Calculated properties

With HSE06, on r²SCAN's cells, we obtain for CaMgCu2As2 (space group R-3m) a HSE06 gap's slope with pressure of -20.8 meV per GPa and a HSE06 gap's slope with the logarithm of the volume of 1.50 eV.

With r²SCAN+rVV10, we obtain for Ge5OSe4 (space group #5) a net moment of 0.00 μB/atom.

Calculations on AsSb (space group #166) with DFT-r2SCAN yield a net moment of 0.00 μB/atom.

Calculations on AgO5SmU (space group #29) with DFT-r2SCAN yield a volume of 15.0 Å³/atom.

Calculations on ordered FeSn0.5Ge0.5 (space group #166) with DFT-r2SCAN yield a calculated band gap of 0.00 eV.

Calculations on CCrTa (space group #129) with DFT-r2SCAN yield a volume of 12.1 Å³/atom.

Calculations on CaCuSb (space group #194) with DFT-r2SCAN yield a volume of 23.4 Å³/atom. Experimentally, it has a volume of 23.29 Å³/atom (diffraction).

With DFT-r2SCAN, we obtain for Si5Sn (space group #64) a volume of 21.5 Å³/atom.

Calculations on OScZn (space group #148) with DFT-r2SCAN yield a net moment of 0.00 μB/atom.

Calculations on AlGe (space group Pbca) with DFT-r2SCAN yield a net moment of 0.00 μB/atom.

Calculations on Na9Ni7Al12O36 (space group C2/m) with DFT-r2SCAN yield a density of 3.82 g/cm³, an energy above competing phases of 50 meV/atom and a cohesive energy of 5.18 eV/atom.

With HSE06+D3, we obtain for Ag2F11TaXe (space group #15) a calculated band gap of 2.00 eV.

Calculations on C2CrFeLi6O14P2 (space group #6) with r²SCAN+U yield an energy of formation of -2.22 eV/atom.

Calculations on CMo2 (space group #58) with DFT-r2SCAN yield a density of 9.11 g/cm³, a cohesive energy of 6.42 eV/atom and a states at Fermi level of 0.559 per eV per atom. Experiment gives CMo2 (cph (L'_3), P63/mmc) a density of 9.18 g/cm³ (293 K). Experiment gives CMo2 (β, hexagonal, P63/mmc) a cohesive energy of 7.18 eV per atom (atomization energy from thermochemical data at 298 K).

Calculations on In3LaO6 (space group #14) with DFT-r2SCAN yield a volume of 13.8 Å³/atom.

Calculations on Fe3CoRh2 (space group P-3m1) with r²SCAN+rVV10 yield a volume of 12.7 Å³/atom.